DFT results

r²SCANh gives hexagonal magnesium boronitride in P-6m2, #187 a formation energy of -1.04 eV per atom.
HSE06 gives rhombohedral TlPrHgTe3 in R3m, #160 (remark: 4f levels left out) a theoretical least direct gap of 1.17 eV.
HSE06 gives tetragonal LiAgO in I4/mmm, #139 a theoretical band gap of 2.39 eV.
r²SCAN+U fit to orders, Monte Carlo predicts that monoclinic CoICl in Cc, #9 (transition: Néel) has a Néel temperature by the fit to orders of 64 K.
r2SCAN gives monoclinic ThTaO4Cl in P21/m, #11 a formation energy of -3.34 eV per atom.
PBEsol with Hubbard-I f levels predicts that SmAl2Sn2 in P-3m1 has a theoretical gap in the Hubbard-I limit, where it is zero or a 4f level sets it of 0.0 eV.
PBE predicts that monoclinic hafnium tritelluride in P21/m, #11 has a net magnetic moment of 0.00 μB per atom.
PBE predicts that tetragonal Fe2WO6 in I41/amd, #141 has a net magnetic moment of 0.00 μB per atom.
PBE gives BiTaO3S in P21/m a net magnetic moment of 0.00 μB per atom.
r2SCAN predicts that Ti3Os2Ir in P-3m1 has a density of 13.54 g/cm³, an energy above competing phases of 26 meV/atom, a cohesive energy of 7.06 eV/atom and a states at Fermi level of 0.57 per eV per atom.
PBE gives tetragonal Ta2Ir in I4/mcm, #140 a formation energy of -0.42 eV per atom.
r2SCAN gives rhombohedral LiMgH3 in R-3, #148 a volume of 9.6 Å³ per atom.
r²SCAN+rVV10 gives tetragonal Sr2MgO2Cl2 in I4/mmm, #139 a net magnetic moment of 0.00 μB per atom.
r2SCAN gives LuNi4Sb in F-43m a density of 10.47 g/cm³, a cohesive energy of 4.57 eV/atom and a states at Fermi level of 1.099 per eV per atom.
HSE06 predicts that monoclinic SrLu2GeO6 in P21, #4 has a theoretical least direct gap of 6.25 eV.
r²SCAN+U predicts that rhombohedral TiVO3 in R3c, #161 has a density of 4.69 g/cm³ and an energy above competing phases of 16 meV/atom.
r2SCAN gives hexagonal Hf3CoCu2Al3 in P-62m, #189 a shear modulus of 79 GPa and a Young's modulus of 201 GPa.
r²SCAN+rVV10 predicts that orthorhombic RbCuO2 in Pmmm, #47 has a formation energy of -1.09 eV per atom.
HSE06 gives orthorhombic AcTaO4 in Cmc21, #36 a theoretical least direct gap of 4.84 eV.
r2SCAN predicts that orthorhombic lutetium scandium oxide in Pnma, #62 has a net magnetic moment of 0.00 μB per atom.
HSE06 predicts that orthorhombic lithium gallium disulfide has a theoretical least direct gap of 4.24 eV, a density of 2.90 g/cm³ and an energy above competing phases of -108 meV/atom. Experiment gives it a band gap of 4.15 eV (orthorhombic Pna21, single crystal, optical absorption) and a density of 2.94 g/cm³ (calculated X-ray density).
r²SCANh gives Li2SO4 in I-42m a net magnetic moment of 0.00 μB per atom.
r²SCAN+D4 predicts that rhombohedral tetraphosphorus trisulfide diiodide in R3m, #160 has a volume of 31.7 Å³ per atom. Measurements on P4S3I2 (P-1) find a volume of 29.18 Å³/atom (diffraction).
HSE06 gives monoclinic CsNaAs2O6 in C2, #5 a theoretical least direct gap of 5.52 eV.